First-principles data

Cu2SrCaMg2Si2N6 (C2) by GGA-PBEsol => volume 12 Å³ per atom
Cr2FeO8Sr (P-3m1), -1% uniaxial deformation along [11-20] by GGA-PBEsol => volume 14 Å³ per atom
C22H4F8O2 (P-1), external pressure of 2 GPa by rVV10 => volume 10 Å³ per atom [measured: C22H4F8O2 (P-1) at ambient pressure: volume = 11.08 Å³/atom (296 K, diffraction)]
ZnAl2O4 spinel (Fd-3m), +0.5% uniaxial strain along [110] by PET-OMat-S (machine-learned potential) => volume 10 Å³ per atom [measured: unstrained ZnAl2O4 (Fd-3m): volume = 9.44 Å³/atom (diffraction)]